{"formula": "AgAlSe₂", "sg": "P3m1", "case": "uniaxially strained by -1.5% along [11̄00]", "xc": "PBE0", "computed VBM–CBM gap [eV]": 2.53, "experiment": "unstrained AgAlSe2 (I-42d): band gap = 2.5 eV"}
{"formula": "Sc2Se", "sg": "P4/nmm", "case": "on the lattice of Sc2S", "xc": "HSE06", "average DOS within approximately ±0.2 eV of the Fermi level [states/eV per atom]": 0.476}
{"formula": "TiW", "sg": "Pmm2", "xc": "PBEsol", "remark": "doubtful: the average over energy may be far from the value at the Fermi level itself, and can even change the other way", "average DOS within approximately ±0.2 eV of the Fermi level [states/eV per atom]": 0.896}
{"formula": "RuPdSi", "sg": "F4̄3m", "xc": "PET-OMat-S (machine-learned potential)", "lowest ω_opt(Γ) (< 0 if imaginary) [cm-1]": 212.3}
{"formula": "HfCuGaAl", "sg": "Pmmm", "xc": "PBEsol", "E_form [eV/atom]": -0.40}
{"formula": "Ag₂TlGaO₄", "sg": "P3̄m1", "xc": "r²SCAN", "V/N [Å³/atom]": 13.9}
{"formula": "TiCu2Al", "sg": "Fm-3m", "xc": "EAM (force field)", "V/N [Å³/atom]": 14.5, "experiment": "volume = 13.66 Å³/atom (diffraction)"}
{"formula": "Hf₂AgNi", "sg": "Amm2", "xc": "PBEsol+DMFT", "maximum long-time d-shell magnetic moment in the paramagnetic phase [Bohr magnetons]": 0.073, "maximum short-time (τ = 0) d-shell moment [Bohr magnetons]": 1.049, "mass enhancement m*/m": 1.073}
{"formula": "SrScCuTe₃", "sg": "Cmcm", "xc": "PET-OMAD-S (machine-learned potential)", "E_form [eV/atom]": -1.12}
{"formula": "Cs2LiScCl6", "sg": "Fm-3m", "xc": "PBEsol", "remark": "without LO-TO splitting", "highest-frequency Γ mode without LO–TO splitting [cm-1]": 299}
{"formula": "InGaAl₄Te₆", "sg": "Cm", "xc": "r2SCAN+D4", "electron band mass [mₑ]": 0.40}
{"formula": "MgGa₂Te₄", "sg": "R3̄m", "xc": "HISS+SOC", "computed direct band gap [eV]": 0.643}
{"formula": "MgPbSe₂", "sg": "P3̄m1", "xc": "PET-OMAD-S (machine-learned potential)", "incompressibility [GPa]": 54}
{"formula": "InGaTe₂", "sg": "P4/mmm", "xc": "AM05", "V/N [Å³/atom]": 27.2}
{"formula": "NbSiP", "sg": "P4/nmm", "case": "sheared by +1.5% between the [001] and [110] axes", "xc": "HSE06", "computed VBM–CBM gap [eV]": 0.00}
{"formula": "PdGa", "sg": "P2₁3", "xc": "PBEsol", "average DOS within approximately ±0.2 eV of the Fermi level [states/eV per atom]": 0.269}
{"formula": "ZrCoGe₂", "sg": "P4/nmm", "xc": "PBEsol", "incompressibility [GPa]": 140}
{"formula": "rock salt ZnO", "xc": "r2SCAN+D3(BJ)", "largest normal-mode wavenumber at the simulation cell's Brillouin-zone center [cm-1]": 543.5}
{"formula": "ScZn2", "sg": "P6/mmm", "xc": "HSEsol", "computed VBM–CBM gap [eV]": 0.00}
{"formula": "Sc₂Pt₂Zn", "sg": "C2/m", "xc": "AM05", "average DOS within approximately ±0.4 eV of the Fermi level [states/eV per atom]": 0.640}
{"formula": "InGa₇Se₆S₂", "sg": "P3m1", "case": "under an applied pressure of 1 GPa", "xc": "DD-r2SCANH", "computed direct band gap [eV]": 2.082}
{"formula": "B₂NP", "sg": "I4̄2d", "xc": "HSE06", "computed direct band gap [eV]": 3.356}
{"formula": "HfTiRuZn", "sg": "I4/mmm", "xc": "PET-MAD-S 1.6 (machine-learned potential)", "lowest ω_opt(Γ) (< 0 if imaginary) [cm-1]": 99.58}
{"formula": "IrSiSe", "sg": "P2₁/c", "case": "using the IrSiTe cell parameters", "xc": "HSE06", "computed direct band gap [eV]": 1.594}
{"formula": "Ti3SeS5", "sg": "R3", "xc": "r2SCAN+D3(BJ)", "remark": "without LO-TO splitting", "highest-frequency Γ mode without LO–TO splitting [cm-1]": 373}
{"formula": "Sr₂PtO₄", "sg": "Cmmm", "xc": "SevenNet-l3i5 (machine-learned potential)", "V/N [Å³/atom]": 17.3}
{"formula": "YTaAl₄", "sg": "F4̄3m", "xc": "PET-MAD-S 1.6 (machine-learned potential)", "V/N [Å³/atom]": 17.4}
{"formula": "PoTeSe₄", "sg": "P2/m", "xc": "LDA", "V/N [Å³/atom]": 26.9}
{"formula": "Ru2RhNiAl4", "sg": "Pmm2", "case": "-1% uniaxial strain along [100]", "xc": "r²SCAN", "longest Rh bond length in the first coordination shell [Å]": 2.981, "mean lateral strain ε_lat [%]": 0.272}
{"formula": "HfTiS₄", "sg": "C2/c", "xc": "r2SCAN+rVV10", "V/N [Å³/atom]": 20.8}
{"formula": "Hf₃W₃Ge₂Si", "sg": "P6̄2m", "xc": "HSE06", "incompressibility [GPa]": 197}
{"formula": "YMoN3", "sg": "P21/m", "xc": "PET-OMAD-S (machine-learned potential)", "V/N [Å³/atom]": 15.1}